K₃AlO₃ in #12 was studied in DFT-HSE06, where its computed Eg equals 4.6 eV. Within DFT-r2SCAN, PbLaSnF₇ in #8 is found to have a computed Eg of 4.3 eV. Within r2SCAN+rVV10, TlHfTeSe in #156 is found to have a computed Eg of 0.0 eV. Within DFT-r2SCAN, La₂Ru₂Ge₂N in #115 (spin polarization neglected) is found to have a computed Eg of 0.0 eV. Within DFT-r2SCAN, Pb₃(AsO₄)₂ in #5 is found to have a computed Eg of 4.0 eV. Within DFT-HSE06, Rb₃YAs₂ in #72 is found to have a computed Eg of 1.3 eV. Ta₂Pt in #129 was studied in DFT-r2SCAN, where its computed Eg equals 0.0 eV. cristobalite-type BAsO4 in I-4 was studied in DFT-HSE06, where its computed Eg equals 6.9 eV. Cs₃Mg(PH₂)₂(PO₄) in #2 was studied in an optimally tuned hybrid with spin-orbit coupling, where its computed Eg equals 4.7 eV. Within DFT-HSE06, ordered Cd₀.₆Zn₀.₄Cl₂ in #166 is found to have a computed Eg of 3.7 eV. ordered Mg₀.₂₅Zn₀.₇₅Te in #62 was studied in DFT-HSE06, where its computed Eg equals 2.4 eV. Experiment gives Mg0.25Zn0.75Te (alloy, F-43m) a band gap of 2.4 eV (UV-vis-NIR transmittance). Within DFT-HSE06, NbIO6 in P312 is found to have a computed Eg of 3.0 eV. Lu₂SiI₂ in #166 was studied in DFT-HSE06, where its computed Eg equals 0.5 eV. KLaSbH in P4/nmm was studied in DFT-HSE06, where its computed Eg equals 0.0 eV. delafossite CuGaO₂ was studied in DFT-HSE06, where its computed Eg equals 2.5 eV. Experiment gives it a band gap of 2.55 eV (powder, optical absorption). Within r2SCAN+D4, B₂S₂O₉ in #5 is found to have a computed Eg of 7.8 eV.